Ba2Y2Ag2SeS5 [Cm] by PBEsol → effective mass of electrons 0.43 m_0
CaLaZn2As2 [P-3m1, trigonal] by r²SCAN+SOC → cell volume per atom 22 Å^3/atom
Ni7Hg [Fm-3m] by HSE06 → formation energy per atom 0.0 eV/atom
Ti3Ru [P4/mmm, tetragonal] by r2SCAN → formation energy per atom -0.4 eV/atom
BSiSbN4 [R3, rhombohedral] by r2SCAN → cell volume per atom 15 Å^3/atom
MoP2 [Cmc21, orthorhombic], +6.75% shear strain between [001] and [010] by r²SCAN+D3(BJ)-ATM → near-Fermi-level density of states (DOS, window half-width ≈ 0.2 eV) 0.165 states/eV per atom, energy difference ΔE with respect to the unstrained lattice 33.15 meV per atom, shearing stress (τ) 10.69 GPa
CaFe2SiP [I4mm, tetragonal] by MACE-MPA-0 (machine-learned potential) → bulk modulus 112 GPa
AgCuHgSiSe4 [I-4] by PBEsol → Hill shear modulus 19.42 GPa, Young's modulus E in the Hill approximation 52.87 GPa, single-crystal elastic constant C11 82.05 GPa, single-crystal elastic constant C12 56.00 GPa, single-crystal elastic constant C13 55.68 GPa, single-crystal elastic constant C33 74.39 GPa
TaRhAl [Imma, orthorhombic], on the lattice of TaCuAl by MACE-MPA-0 (machine-learned potential) → frequency of the lowest Γ-point optical mode (negative values denote imaginary frequencies) -49.60 cm-1
ScInS2 [R3m] by LDA → cell volume per atom 21 Å^3/atom
CaTeO4 [P2/c], on the lattice of CaWO4 by GW (G0W0@HSE06) → calculated Eg (direct) 5.282 eV
Pb2HgO2Cl2 [C2/m, monoclinic] by r2SCAN → direction-averaged optical dielectric constant 4.776, direction-averaged n(0) 2.185
Ca2HgNBi [P4/mmm, tetragonal] by PBEsol → single-crystal elastic constant C33 98.75 GPa, single-crystal elastic constant C44 38.79 GPa, νH 0.275, vL (polycrystal) 3.765 km/s, aggregate shear-wave velocity VS 2.097 km/s, Debye temperature ΘD from the average sound velocity 249.2 K
AgMnO2 [C2/m], +1% biaxial strain in the (100) plane by TPSS (remark: not the ground state) → calculated band gap 0.0 eV; vs expt.: unstrained AgMnO2 (C2/m): band gap = 1.43 eV (powder, indirect optical transition)
AgCu2VSe4 [P-42m, tetragonal] by BLYP → effective mass of electrons 3.07 m_0
FePdCu2 [P4mm, tetragonal], +2% uniaxial strain along [100], other dimensions held by MGGAC → total magnetic moment per atom 0.8 μB per atom
Ti2PtPdIn2 [P-6m2, hexagonal] by PBEsol → ρλ figure of merit for basal-plane transport 22.82 10⁻¹⁶ Ω m², out-of-plane (c-axis) ρλ product 5.315 10⁻¹⁶ Ω m², νH 0.384, vL (polycrystal) 4.417 km/s, aggregate shear-wave velocity VS 1.918 km/s, Debye temperature ΘD from the average sound velocity 251.3 K
TiVNi6 [Cmmm] by PBEsol → near-Fermi-level density of states (DOS, window half-width ≈ 0.2 eV) 0.721 states/eV per atom, Hill shear modulus 103.3 GPa, Young's modulus E in the Hill approximation 269.2 GPa, νH 0.303, vL (polycrystal) 6.566 km/s, aggregate shear-wave velocity VS 3.490 km/s
Al3B2NAs4 [R3m] by r2SCAN → formation energy per atom -0.3 eV/atom
Ag4TeS7 [P1], +2.4% biaxial strain in the (001) plane by DD-RSH-CAM → calculated band gap 2.8 eV
ZnHgSe2 [P-4m2, tetragonal] by Stillinger-Weber (force field) → ZnSe–HgSe mixing energy (F-43m endmembers as reference) 13.43 meV per atom
Al4BNAs4 [R3m, rhombohedral], on the lattice of Al4BNP4 by r2SCAN → average distance from each atom to its closest neighbor 2.118 Å, first-shell ⟨d⟩ at the As site 2.253 Å
K2ZnGeCl6 [R3, rhombohedral], +3% biaxial strain in the (10-10) plane, other dimensions held by r2SCAN → frequency of the lowest Γ-point optical mode (negative values denote imaginary frequencies) 28.24 cm-1
MgHfPtZn [F-43m], at 5 GPa by PBEsol+SOC → cell volume per atom 16 Å^3/atom